DFT results

Calculations on BaBe(OH)4 [No. 100] with r²SCAN+rVV10 yield a V/N of 10 Å³ per atom. With r²SCAN+U, we obtain for NiMnCl4 [No. 18] a maximum local magnetic moment of 4.46 μ_B, a magnetization of 0.00 T and a ferromagnetic stabilization energy relative to the lowest competing magnetic order of -40 meV per magnetic atom. With DFT-r2SCAN, we obtain for Au6IBr3 [No. 63] a formation energy from the elements of -0.1 eV atom⁻¹. Calculations on TaBe3B2 [P6/mmm] with DFT-PBE yield a density ρ of 7.45 g/cm³, a formation energy with respect to competing phases of 219 meV/atom, a cohesive energy of 5.43 eV atom⁻¹ and a density of states at the Fermi energy of 0.32 per eV per atom. Calculations on paramontroseite VO2 (double counting: following, kelvin: 300) with PBEsol+DMFT at 300 K yield a proportion of states on the magnetic ions at the poorer edge of the DMFT band gap, defined as 0 if the gap is absent or set by a broad band of 0.0 %. With DFT-PBE, we obtain for BaRu2P2 [I4/mmm] a density ρ of 6.64 g/cm³, a cohesive energy of 5.43 eV atom⁻¹ and a density of states at the Fermi energy of 0.34 per eV per atom. With DFT-PBE, we obtain for YCuGe [No. 186] a density ρ of 6.49 g/cm³, a formation energy with respect to competing phases of -54 meV/atom, a cohesive energy of 4.52 eV atom⁻¹ and a density of states at the Fermi energy of 0.21 per eV per atom. With r²SCAN+U, we obtain for Fe4(PO4)3(OH)3 [C2/c] a formation energy from the elements of -2.0 eV atom⁻¹. With r²SCAN+U, we obtain for CoFe2O2F4 [No. 136] a formation energy from the elements of -2.2 eV atom⁻¹. With DFT-r2SCAN, we obtain for half-Heusler HfNiSn a V/N of 19 Å³ per atom. In experiments on it, the volume is 18.77 Å³/atom (diffraction). Calculations on YCBr [No. 12] with r²SCAN+rVV10 yield a density ρ of 4.67 g/cm³, a cohesive energy of 5.82 eV atom⁻¹ and a density of states at the Fermi energy of 0.243 per eV per atom. Calculations on MnCrSe2Br [No. 62] with DFT-r2SCAN yield a magnetization M of 1.6 μ_B/atom.